Calculated properties

GGA-PBE run on zinc-blende indium antimonide (F-43m) finished: Voigt–Reuss–Hill shear modulus = 19.08 GPa, polycrystalline Young's modulus (Hill) = 48.79 GPa, elastic tensor component C11 = 53.66 GPa, elastic tensor component C12 = 28.17 GPa, elastic tensor component C44 = 25.01 GPa, νH = 0.278; vs expt.: shear modulus = 22.1 GPa (isotropic average of measured elastic constants), Young's modulus = 61.9 GPa (zincblende, isotropic polycrystal average), C11 = 64.7 GPa (cubic), C12 = 36.45 GPa (single crystal, 300 K), C44 = 30.27 GPa, Poisson's ratio = 0.27 (sphalerite)
PET-OMAD-S (machine-learned potential) run on cubic LAO (Pm-3m), +1% uniaxial strain parallel to [110] finished: average volume per atom = 11.0 Å^3/atom; vs expt.: unstrained LaAlO3 (Pm-3m): volume = 11.08 Å³/atom (diffraction)
optB88-vdW run on B2NP (Amm2), under an applied pressure of 1 GPa finished: calculated bandgap energy = 1.06 eV
HSE06@PBE run on GaCl2 (gallium dichloride) (Pnna), +3% biaxial strain in (001), no Poisson relaxation finished: calculated minimum direct energy gap = 4.844 eV
optB86b-vdW run on BaSrFeBiO6 (F-43m), under an applied pressure of 4 GPa (remark: not the ground state) finished: largest atomic spin magnetic moment = 2.408 Bohr magnetons
HSE06@PBE run on Li2ZrWO6 (R3), under biaxial strain of -1.5% in the (0001) plane finished: calculated minimum direct energy gap = 5.125 eV
HSE06 run on Cs4PdNiAs4 (C2/m) finished: calculated bandgap energy = 1.30 eV
PET-OMat-S (machine-learned potential) run on Ta3MoTe8 (P-6m2) (remark: doubtful: it includes the strain energy of another functional's geometry) finished: E_form = -0.32 eV per atom